Within optB88-vdW, Zn3Al (C2/m) (+2% biaxial strain in the (010) plane) (remark: doubtful) is found to have a mean Fermi velocity ⟨v_F⟩ of 13.68 10⁵ m/s.
dhcp palladium (P63/mmc) was studied in PBEsol, where its mean Fermi velocity ⟨v_F⟩ equals 2.376 10⁵ m/s, its Hill shear modulus equals 49.08 GPa, its E_Hill equals 136.4 GPa, its total energy with respect to the face-centered cubic phase equals 12.91 meV/atom, its Voigt-Reuss-Hill Poisson ratio ν_VRH equals 0.389 and its polycrystalline P-wave velocity equals 4.736 km s⁻¹. Experiment gives Pd (Fm-3m) a Young's modulus of 121 GPa (isotropic mean value), a Poisson's ratio of 0.39 (polycrystal, 295 K) and a longitudinal speed of sound of 4.57 km/s (ultrasonic). Experiment gives Pd (fcc, Fm-3m) a shear modulus of 46.1 GPa.
Within r2SCAN, kotulskite (PdTe) (P63/mmc) (+2.4% uniaxial strain along [1-100], other dimensions held) (remark: doubtful) is found to have a mean Fermi velocity ⟨v_F⟩ of 5.696 10⁵ m/s.
Within r2SCAN-L, Sr2GaAl (R3m) (remark: doubtful) is found to have a mean Fermi velocity ⟨v_F⟩ of 3.000 10⁵ m/s.
TiTaMoAl (F-43m) was studied in PBEsol (remark: doubtful), where its mean Fermi velocity ⟨v_F⟩ equals 2.349 10⁵ m/s.
AuCu2Sn (I-4m2) was studied in r2SCAN (remark: doubtful), where its mean Fermi velocity ⟨v_F⟩ equals 9.584 10⁵ m/s.
GeSb (germanium antimonide) (Fm-3m) (fixed AuSb cell) was studied in SCAN+rVV10 (remark: doubtful), where its mean Fermi velocity ⟨v_F⟩ equals 15.51 10⁵ m/s.
In2PtAg (P4/mmm) was studied in optB88-vdW (remark: doubtful), where its mean Fermi velocity ⟨v_F⟩ equals 8.676 10⁵ m/s.